- M-type LuTaO4 (C2/c, No. 15): r²SCAN dω_max/dP 2.9 cm-1/GPa, mode Grüneisen parameter of the highest-frequency phonon 0.60, minimum Grüneisen coefficient of vibrational modes with wavenumbers of at least 50 cm-1 -0.25, volumetric elastic modulus 172 GPa
- CCTO (CaCu3Ti4O12): r²SCAN dω_max/dP 4.7 cm-1/GPa, mode Grüneisen parameter of the highest-frequency phonon 1.45, minimum Grüneisen coefficient of vibrational modes with wavenumbers of at least 50 cm-1 0.31, volumetric elastic modulus 228 GPa [observed: bulk modulus 212 GPa (powder, energy-dispersive X-ray diffraction to 46 GPa at room temperature)]
- antiperovskite Sc3AlC: r²SCAN dω_max/dP 6.7 cm-1/GPa, mode Grüneisen parameter of the highest-frequency phonon 1.51, minimum Grüneisen coefficient of vibrational modes with wavenumbers of at least 50 cm-1 0.6, volumetric elastic modulus 106 GPa
- weberite-type Gd3NbO7 (C222_1, No. 20): r²SCAN dω_max/dP 3.8 cm-1/GPa, mode Grüneisen parameter of the highest-frequency phonon 0.62, minimum Grüneisen coefficient of vibrational modes with wavenumbers of at least 50 cm-1 -2.8, volumetric elastic modulus 136 GPa
- monoclinic V2O3: r²SCAN+U dω_max/dP 4.0 cm-1/GPa, mode Grüneisen parameter of the highest-frequency phonon 1.33, minimum Grüneisen coefficient of vibrational modes with wavenumbers of at least 50 cm-1 -0.54, volumetric elastic modulus 215 GPa [observed: V2O3 (R-3c): bulk modulus 175 GPa (powder, X-ray diffraction under hydrostatic compression)]
- SrCa4O5 (C2/m, No. 12): r²SCAN dω_max/dP 4.3 cm-1/GPa, mode Grüneisen parameter of the highest-frequency phonon 0.99, minimum Grüneisen coefficient of vibrational modes with wavenumbers of at least 50 cm-1 0.88, volumetric elastic modulus 110 GPa
- Zr8C5N3 (R-3m, No. 166): r²SCAN dω_max/dP 3.2 cm-1/GPa, mode Grüneisen parameter of the highest-frequency phonon 1.19, minimum Grüneisen coefficient of vibrational modes with wavenumbers of at least 50 cm-1 1.19, volumetric elastic modulus 243 GPa
- In4Se3S (P63mc): r²SCAN+rVV10 dω_max/dP 5.9 cm-1/GPa, mode Grüneisen parameter of the highest-frequency phonon 0.57, minimum Grüneisen coefficient of vibrational modes with wavenumbers of at least 50 cm-1 0.37, volumetric elastic modulus 26 GPa
- Sc3NiC4 (Immm, No. 71): r²SCAN dω_max/dP 3.5 cm-1/GPa, mode Grüneisen parameter of the highest-frequency phonon 0.63, minimum Grüneisen coefficient of vibrational modes with wavenumbers of at least 50 cm-1 0.59, volumetric elastic modulus 184 GPa
- Ba2VN3 (Cmce, No. 64): r²SCAN dω_max/dP 6.0 cm-1/GPa, mode Grüneisen parameter of the highest-frequency phonon 0.53, minimum Grüneisen coefficient of vibrational modes with wavenumbers of at least 50 cm-1 -4.9, volumetric elastic modulus 80 GPa
- CaP6N12H4 (Cmce): r²SCAN dω_max/dP -5.0 cm-1/GPa, mode Grüneisen parameter of the highest-frequency phonon -0.15, volumetric elastic modulus 102 GPa
- K2SnO2 (P2_12_12_1, No. 19): r²SCAN dω_max/dP 4.8 cm-1/GPa, mode Grüneisen parameter of the highest-frequency phonon 0.19, minimum Grüneisen coefficient of vibrational modes with wavenumbers of at least 50 cm-1 -0.2, volumetric elastic modulus 25 GPa
- MoPt (Pmma, No. 51): r²SCAN dω_max/dP 1.8 cm-1/GPa, mode Grüneisen parameter of the highest-frequency phonon 2.42, minimum Grüneisen coefficient of vibrational modes with wavenumbers of at least 50 cm-1 1.9, volumetric elastic modulus 295 GPa
- YbCu4Al8 (I4/mmm, No. 139): r²SCAN dω_max/dP 6.2 cm-1/GPa, mode Grüneisen parameter of the highest-frequency phonon 1.73, minimum Grüneisen coefficient of vibrational modes with wavenumbers of at least 50 cm-1 1.1, volumetric elastic modulus 110 GPa
- BaCdO2 (Pnma, No. 62): r²SCAN dω_max/dP 7.4 cm-1/GPa, mode Grüneisen parameter of the highest-frequency phonon 1.42, minimum Grüneisen coefficient of vibrational modes with wavenumbers of at least 50 cm-1 0.3, volumetric elastic modulus 93 GPa
- PtSnS (Pca2_1, No. 29): r²SCAN dω_max/dP 3.4 cm-1/GPa, mode Grüneisen parameter of the highest-frequency phonon 1.30, minimum Grüneisen coefficient of vibrational modes with wavenumbers of at least 50 cm-1 0.7, volumetric elastic modulus 126 GPa
- MgZrN2 (I41/amd): r²SCAN dω_max/dP 2.7 cm-1/GPa, mode Grüneisen parameter of the highest-frequency phonon 0.95, minimum Grüneisen coefficient of vibrational modes with wavenumbers of at least 50 cm-1 0.95, volumetric elastic modulus 193 GPa
- beta-Mg2V2O7: r²SCAN dω_max/dP 2.4 cm-1/GPa, mode Grüneisen parameter of the highest-frequency phonon 0.19, volumetric elastic modulus 84 GPa
- orthorhombic Ag3Sn: r²SCAN dω_max/dP 4.5 cm-1/GPa, mode Grüneisen parameter of the highest-frequency phonon 2.60, minimum Grüneisen coefficient of vibrational modes with wavenumbers of at least 50 cm-1 2.4, volumetric elastic modulus 89 GPa
- Zr4NbC5 (I4/mmm, No. 139): r²SCAN dω_max/dP 2.8 cm-1/GPa, mode Grüneisen parameter of the highest-frequency phonon 1.07, minimum Grüneisen coefficient of vibrational modes with wavenumbers of at least 50 cm-1 0.7, volumetric elastic modulus 244 GPa
- Zn3V2O8 (Cmce, No. 64): r²SCAN dω_max/dP 3.4 cm-1/GPa, mode Grüneisen parameter of the highest-frequency phonon 0.49, minimum Grüneisen coefficient of vibrational modes with wavenumbers of at least 50 cm-1 0.01, volumetric elastic modulus 130 GPa [observed: bulk modulus 115 GPa (powder, high-pressure XRD to 15 GPa)]
- Er4YAl15 (R-3m, No. 166): r²SCAN dω_max/dP 5.2 cm-1/GPa, mode Grüneisen parameter of the highest-frequency phonon 1.39, minimum Grüneisen coefficient of vibrational modes with wavenumbers of at least 50 cm-1 1.1, volumetric elastic modulus 82 GPa
- Zr2Zn (I4/mmm, No. 139): r²SCAN dω_max/dP 2.6 cm-1/GPa, mode Grüneisen parameter of the highest-frequency phonon 1.31, minimum Grüneisen coefficient of vibrational modes with wavenumbers of at least 50 cm-1 0.8, volumetric elastic modulus 103 GPa
- SrCr2O4 (Pmmn): r²SCAN+U (remark: In frozen waves, with the same functional and other k-points, the mode nearest to the one at 294 cm⁻¹ lies at 282, so that frequency is doubtful; In frozen waves, with the same functional and other k-points, the mode nearest to the one at 295 cm⁻¹ lies at 282, so that frequency is doubtful) dω_max/dP 5.2 cm-1/GPa, mode Grüneisen parameter of the highest-frequency phonon 1.05, minimum Grüneisen coefficient of vibrational modes with wavenumbers of at least 50 cm-1 0.17, volumetric elastic modulus 134 GPa
- Sb8Te9 (R-3m, No. 166): r²SCAN+rVV10 dω_max/dP -0.4 cm-1/GPa, mode Grüneisen parameter of the highest-frequency phonon -0.07, minimum Grüneisen coefficient of vibrational modes with wavenumbers of at least 50 cm-1 -0.07, volumetric elastic modulus 30 GPa
- Zn2Mo3O8 (P63mc): r²SCAN+U dω_max/dP 4.1 cm-1/GPa, mode Grüneisen parameter of the highest-frequency phonon 0.90, minimum Grüneisen coefficient of vibrational modes with wavenumbers of at least 50 cm-1 0.3, volumetric elastic modulus 187 GPa
- BaV6O11 (Cmcm, No. 63): r²SCAN+U dω_max/dP 3.7 cm-1/GPa, mode Grüneisen parameter of the highest-frequency phonon 0.96, minimum Grüneisen coefficient of vibrational modes with wavenumbers of at least 50 cm-1 0.37, volumetric elastic modulus 187 GPa
- CrSi2-type NbGe2: r²SCAN dω_max/dP 2.8 cm-1/GPa, mode Grüneisen parameter of the highest-frequency phonon 1.65, minimum Grüneisen coefficient of vibrational modes with wavenumbers of at least 50 cm-1 0.7, volumetric elastic modulus 153 GPa
- half-Heusler MgNiSb: r²SCAN dω_max/dP 5.0 cm-1/GPa, mode Grüneisen parameter of the highest-frequency phonon 1.82, minimum Grüneisen coefficient of vibrational modes with wavenumbers of at least 50 cm-1 1.82, volumetric elastic modulus 93 GPa
- Cu6TaNbS8 (P-4m2): r²SCAN dω_max/dP 0.9 cm-1/GPa, mode Grüneisen parameter of the highest-frequency phonon 0.09, minimum Grüneisen coefficient of vibrational modes with wavenumbers of at least 50 cm-1 -0.06, volumetric elastic modulus 43 GPa
- Zr3Ti2Ga3 (P63/mcm): r²SCAN dω_max/dP 4.5 cm-1/GPa, mode Grüneisen parameter of the highest-frequency phonon 1.99, minimum Grüneisen coefficient of vibrational modes with wavenumbers of at least 50 cm-1 -0.9, volumetric elastic modulus 117 GPa
- bowieite (Rh2S3): r²SCAN dω_max/dP 4.2 cm-1/GPa, mode Grüneisen parameter of the highest-frequency phonon 1.57, minimum Grüneisen coefficient of vibrational modes with wavenumbers of at least 50 cm-1 0.6, volumetric elastic modulus 161 GPa